Computed values

DFT (LDA) predicts that the (100) surface plane of tetragonal ZrO2 (thickness t = 9.0 Å) has a conduction band minimum below the vacuum level of 2.47 eV. Experimentally, ZrO2 (phase not stated) has an electron affinity of 2.5 eV.
PBE+D3(BJ) predicts that a 2D sheet of β-GaSe (1 ML) has a conduction band minimum below the vacuum level of 3.80 eV. Experiment gives GaSe (phase not stated) an electron affinity of 3.35 eV.
DFT (LDA) predicts that a (001)-oriented slab of Al2Si2O7 (thickness: approx. 9 Å, indexing: ordered cell, substitution: In for outermost Al) has a conduction band minimum below the vacuum level of 3.30 eV.
r2SCAN+rVV10 predicts that a 2D sheet of ZrSnS4 in #10 (1 ML) has a conduction band minimum below the vacuum level of 6.27 eV.
DFT (LDA) predicts that the (001) surface of rock-salt SnTe in Fm-3m (15.7 Å film) has a conduction band minimum below the vacuum level of 4.16 eV. Experimentally, SnTe (cubic, Fm-3m) has an electron affinity of 4.5 eV (298 K).
DFT-PBEsol gives the (110) surface of zinc-blende ZnSe in F-43m (8.0 Å film) a conduction band minimum below the vacuum level of 3.80 eV. When the (110) surface of ZnSe (F-43m) is measured, the electron affinity is 4.12 eV ((110) face, photoemission ionisation energy minus band gap).
DFT (LDA) gives the (11-20) surface plane of In3Ga2P3As2 in #160 (thickness t = 4.1 Å) a conduction band minimum below the vacuum level of 3.85 eV.
DFT-r2SCAN predicts that the (11-20) surface plane of 2H-SiC in #186 (d_slab = 9.2 Å, hydrogen termination) has a conduction band minimum below the vacuum level of 2.01 eV.